Computed values

rev-vdW-DF2 gives WCrSe₄ (P6̄m2) a softest optical mode frequency at q = 0 (negative if unstable) of 23.75 cm^-1.
In the lab, Pt (Fm-3m) shows a shear modulus of 64 GPa (approximate, depends on sample preparation), a Young's modulus of 170 GPa (fcc), a C11 of 346.7 GPa (single crystal, 300 K) and a C12 of 250 GPa (single crystal). AM05 predicts that fcc Pt has a density of states within about 0.2 eV of the Fermi energy of 1.768 states/eV per atom, a ⟨vF⟩ of 4.349 10⁵ m/s, a shear modulus (VRH average) of 69.46 GPa, a polycrystalline Young's modulus (Hill) of 193.1 GPa, a C11 of 364.8 GPa and a C12 of 256.9 GPa.
Experimentally, In6Se7 (P21) has a volume of 25.55 Å³/atom (diffraction). PET-OMat-S (machine-learned potential) gives In₆Se₇ (P2₁/m) an average volume per atom of 27.2 Å3/atom.
DFT (PBEsol) predicts that InAg₃O₂ (R3̄m) (remark: doubtful) has a density of states within about 0.2 eV of the Fermi energy of 0.089 states/eV per atom.